[PBEsol ΔSCF, scaled to measurement] LaMg₂PN₄ (space group I-42m, no. 121): est. first 4f-to-5d transition energy of Ce(III) in absorption = 2.55 eV
[PBEsol ΔSCF, scaled to measurement] barium oxide (BaO₃) (space group Aea2, no. 41): est. first 4f-to-5d transition energy of Ce(III) in absorption = 3.33 eV
[PBEsol ΔSCF, scaled to measurement] BaSe₂O₅ (space group P2₁/c, no. 14): est. first 4f-to-5d transition energy of Ce(III) in absorption = 4.12 eV
[r2SCAN+U ΔSCF, scaled to measurement] paralstonite BaCa(CO₃)₂: est. first 4f-to-5d transition energy of Ce(III) in absorption = 3.57 eV
[r2SCAN+U ΔSCF, scaled to measurement] Sr₂Al₂SiO₇ (space group P2₁, no. 4): est. first 4f-to-5d transition energy of Ce(III) in absorption = 3.68 eV
[r2SCAN+U ΔSCF, scaled to measurement] LuYO₂(O₂) (space group Cm, no. 8): est. first 4f-to-5d transition energy of Ce(III) in absorption = 2.90 eV
[r2SCAN+U ΔSCF, scaled to measurement] suolunite (Ca₂Si₂O₅(OH)₂·H₂O): est. first 4f-to-5d transition energy of Ce(III) in absorption = 3.94 eV
[PBEsol ΔSCF, scaled to measurement] calcium aluminum oxide (Ca₃Al₂O₆) (space group P2₁, no. 4) (remark: in a strongly distorted host): est. first 4f-to-5d transition energy of Ce(III) in absorption = 2.84 eV
[r2SCAN+U ΔSCF, scaled to measurement] Ba₃Pb₂(BO₃)₃Br (space group C222₁, no. 20): est. first 4f-to-5d transition energy of Ce(III) in absorption = 3.91 eV
[PBEsol ΔSCF, scaled to measurement] weberite-type La₃TaO₇: est. first 4f-to-5d transition energy of Ce(III) in absorption = 3.06 eV
[r2SCAN+U ΔSCF, scaled to measurement] lutetium oxide (Lu₂O₃) (space group Ia-3, no. 206): est. first 4f-to-5d transition energy of Ce(III) in absorption = 2.43 eV
[PBEsol ΔSCF, scaled to measurement] rubidium calcium hydride (Rb₂CaH₄) (space group I4/mmm, no. 139): est. first 4f-to-5d transition energy of Ce(III) in absorption = 2.32 eV
[r2SCAN+U ΔSCF, scaled to measurement] cubic Y2O3 (space group Ia-3): est. first 4f-to-5d transition energy of Ce(III) in absorption = 2.41 eV
[r2SCAN+U ΔSCF, scaled to measurement] Ba₄Mg(CN₂)₄F₂ (space group I-4, no. 82): est. first 4f-to-5d transition energy of Ce(III) in absorption = 3.43 eV
[r2SCAN+U ΔSCF, scaled to measurement] YAG (Y3Al5O12) (space group Ia-3d): est. first 4f-to-5d transition energy of Ce(III) in absorption = 2.66 eV
[r2SCAN+U ΔSCF, scaled to measurement] strontium lanthanum tin oxide (SrLa₂SnO₆) (space group R-3, no. 148): est. first 4f-to-5d transition energy of Ce(III) in absorption = 3.65 eV
[PBEsol ΔSCF, scaled to measurement] lithium barium telluride (Li₂BaTe₂) (space group P-3m1, no. 164): est. first 4f-to-5d transition energy of Ce(III) in absorption = 3.13 eV
[r2SCAN+U ΔSCF, scaled to measurement] SrMg2Ga2N4 (space group Cm): est. first 4f-to-5d transition energy of Ce(III) in absorption = 2.43 eV
[PBEsol ΔSCF, scaled to measurement] barium tin oxide (BaSnO₂) (space group C2/c, no. 15): est. first 4f-to-5d transition energy of Ce(III) in absorption = 3.10 eV
[r2SCAN+U ΔSCF, scaled to measurement] BaZn2Si2O7 (space group Cmcm): est. first 4f-to-5d transition energy of Ce(III) in absorption = 4.35 eV
[r2SCAN+U ΔSCF, scaled to measurement] δ-Gd₂Si₂O₇ (space group Pnma, no. 62): est. first 4f-to-5d transition energy of Ce(III) in absorption = 3.75 eV
[r2SCAN+U ΔSCF, scaled to measurement] SrAlSiN₃ (space group P2₁, no. 4): est. first 4f-to-5d transition energy of Ce(III) in absorption = 2.89 eV
[r2SCAN+U ΔSCF, scaled to measurement] LaOBr (space group P4/nmm, no. 129): est. first 4f-to-5d transition energy of Ce(III) in absorption = 3.40 eV
[r2SCAN+U ΔSCF, scaled to measurement] SrCdGeS₄ (space group Ama2, no. 40): est. first 4f-to-5d transition energy of Ce(III) in absorption = 3.14 eV
[r2SCAN+U ΔSCF, scaled to measurement] calcium magnesium telluride (Ca₃MgTe₄) (space group Cmmm, no. 65): est. first 4f-to-5d transition energy of Ce(III) in absorption = 2.50 eV
[r2SCAN+U ΔSCF, scaled to measurement] beta-Sr₂SiO₄ (space group P2₁/c, no. 14), site: Sr1: est. first 4f-to-5d transition energy of Ce(III) in absorption = 3.61 eV
[PBEsol ΔSCF, scaled to measurement] sodium lutetium chloride (NaLuCl₄) (space group Pbcn, no. 60): est. first 4f-to-5d transition energy of Ce(III) in absorption = 3.65 eV
[r2SCAN+U ΔSCF, scaled to measurement] Y4Al2O9 (space group P21/c): est. first 4f-to-5d transition energy of Ce(III) in absorption = 3.15 eV
[r2SCAN+U ΔSCF, scaled to measurement] rubidium gadolinium bromide (Rb₃GdBr₆) (space group C2/c, no. 15): est. first 4f-to-5d transition energy of Ce(III) in absorption = 3.42 eV
[r2SCAN+U ΔSCF, scaled to measurement] strontium lanthanum aluminum oxide (SrLaAlO₄) (space group P2₁2₁2₁, no. 19): est. first 4f-to-5d transition energy of Ce(III) in absorption = 3.49 eV
[r2SCAN+U ΔSCF, scaled to measurement] TlLaP₂S₆ (space group P2₁/c, no. 14): est. first 4f-to-5d transition energy of Ce(III) in absorption = 3.36 eV
[r2SCAN+U ΔSCF, scaled to measurement] Sr2Zr7O16 (space group R-3): est. first 4f-to-5d transition energy of Ce(III) in absorption = 3.21 eV